compound, symmetry, case, theory, remark, result, lab value
SrLa2HfO6, R3, "P substituting for O (next to 1 Hf, 2 La and 1 Sr), 1 in 18", r²SCAN+D3(BJ)-ATM, -, theoretical widest gap near the Fermi level 1.753 eV; theoretical gap between filled and empty levels 0.877 eV, -
Li₆Ac₂AsP₃, Cm, -, r²SCAN+D3(BJ)-ATM, -, volume 19.1 Å³/atom, -
scandium orthovanadate, C2/c, "substitutional Hf impurity at the Sc site (Hf_Sc), on 1 of 4 sublattice sites", HSE, -, theoretical widest gap near the Fermi level 2.139 eV; theoretical gap between filled and empty levels 0.663 eV; net spin moment of the cell 1 μB; largest spin moment on one atom 0.680 μB, "undoped ScVO4 (I41/amd): optical gap = 3.49 eV (77 K, lowest band of the luminescence excitation spectrum)"
Cd₃ZnS₃Se, Amm2, "substitutional Mn impurity at the Zn site (MnZn), on 1 of 4 sublattice sites", PBE0, -, theoretical widest gap near the Fermi level 2.495 eV; theoretical gap between filled and empty levels 2.495 eV; net spin moment of the cell 5 μB; largest spin moment on one atom 4.509 μB, -
MgMnBi₂S₄Cl₂, C2/m, "neutral Bi vacancy (VBi), 30-atom simulation cell", r²SCAN, not the ground state, mean outward shift of the defect site's first shell of neighbours 0.120 Å; largest shift of a host atom 0.324 Å, -
CrPd₄, I4/m, -, mBEEF, not the ground state, density of states within about 0.4 eV of the Fermi level 1.076 states/eV per atom; spin polarisation near the Fermi level 51.68 %; largest spin moment on one atom 3.528 μB, -
MoCo₂Al, Fm3̄m, "neutral Al-on-Co antisite defect (AlCo), 32-atom cell, μi = μi(pure element)", GGA-PBEsol, -, formation energy 0.83 eV, -
RuNi (112̄0), P3m1, 5.2 Å thick layer, GGA-PBEsol, -, net magnetic moment 0.27 μB/atom, -
Hf₃FePt₁₂, P4/mmm, -, r²SCAN, -, lattice constant a 3.984 Å; lattice constant c 15.87 Å, -
Cd₅HgSeTe₅, P3m1, "substitutional Zn impurity at the Hg site (ZnHg), on 1 of 4 sublattice sites", DD-RSH-CAM, -, theoretical widest gap near the Fermi level 1.262 eV; theoretical gap between filled and empty levels 1.262 eV, -
Pb₃SnS₄, Pmm2, "neutral native Sn interstitial (Snᵢ), 32-atom cell, μi = μi(pure element)", vdW-DF-cx, doubtful: it includes the strain energy of another functional's geometry, formation energy 3.23 eV, -
Sc5Te3, P63/mcm, "Zr substituting for Sc (8-fold site), 10% Zr", LDA (VWN), -, density of states within about 0.4 eV of the Fermi level 0.874 states/eV per atom, -
kotulskite (palladium monotelluride), -, "substitutional P impurity at the Te site (PTe), on 1 of 16 sublattice sites", WC, doubtful: it includes the strain energy of another functional's geometry, substitution energy 0.44 eV, -
Mn₃Fe, -, "slab model of the (0001) surface, approximately 12 Å in thickness, {0001}-oriented with respect to the parent hexagonal axes", HSE, -, work function 5.02 eV, -
AuRhO₂ (101̄0), P6₃/mmc, 8.0 Å thick layer, r²SCAN+D3(BJ), -, surface energy 1.49 J/m2, -
CoPt3Cu3, R3m, -, EAM (force field), -, lowest optical phonon at the zone centre (negative if imaginary) 38.39 cm⁻¹, -